compound	symmetry	case	method	remark	result	measured
hexagonal lithium monoboride	P63/mmc	-	DFT-HSE06	-	calculated band gap 0.00 eV	-
tetragonal Ge2LaO8Ta	I-4m2	-	DFT-r2SCAN	doubtful: two programs disagree under PBEsol	lattice thermal conductivity along the c axis at 300 K 4.030 W/(m K)	-
TaTi2Mo5	I4/mmm	-	DFT-PBEsol	-	volume 15.5 Å³/atom	-
orthorhombic HgSeSn	Cmme	under biaxial strain of -2% in the (001) plane	HISS+SOC	-	calculated band gap 0.00 eV	-
orthorhombic Au2Y3	Cmmm	-	DFT-r2SCAN	-	calculated band gap 0.00 eV	-
rhombohedral AlGaN2	R-3m	shear strain of +3% between the [0001] and [1-100] directions	DFT-r2SCAN	-	energy relative to the unstrained cell 3.900 meV/atom; shear stress 4.713 GPa	-
Au4Cd2Sn3BiSb2	I-42m	-	MACE-MPA-0 (machine-learned potential)	-	shear modulus (Hill average) 11.20 GPa; Young's modulus (Hill average) 31.69 GPa; elastic constant C11 86.36 GPa; elastic constant C12 50.69 GPa; elastic constant C13 50.38 GPa; elastic constant C33 84.23 GPa	-
SrVO2	C2/m	-	DFT-r2SCAN	-	largest spin moment on one atom 2.482 μB	-
tetragonal Cu4MgP2	P42/mnm	under biaxial strain of -2.4% in the (001) plane	OFR2	-	density of states within about 0.4 eV of the Fermi level 0.146 states/eV per atom	-
triclinic CsSe3Si	P-1	-	BLYP	doubtful: it includes the strain energy of another functional's geometry	formation energy -0.73 eV/atom	-
tetragonal Mg2Ni	I4/mcm	-	DFT-PBEsol	-	volume 16.7 Å³/atom	Mg2Ni (P6222): volume = 17.25 Å³/atom (diffraction)
trigonal Sn2Te6Ti	P-3m1	-	optB88-vdW	-	density of states within about 0.2 eV of the Fermi level 0.505 states/eV per atom	-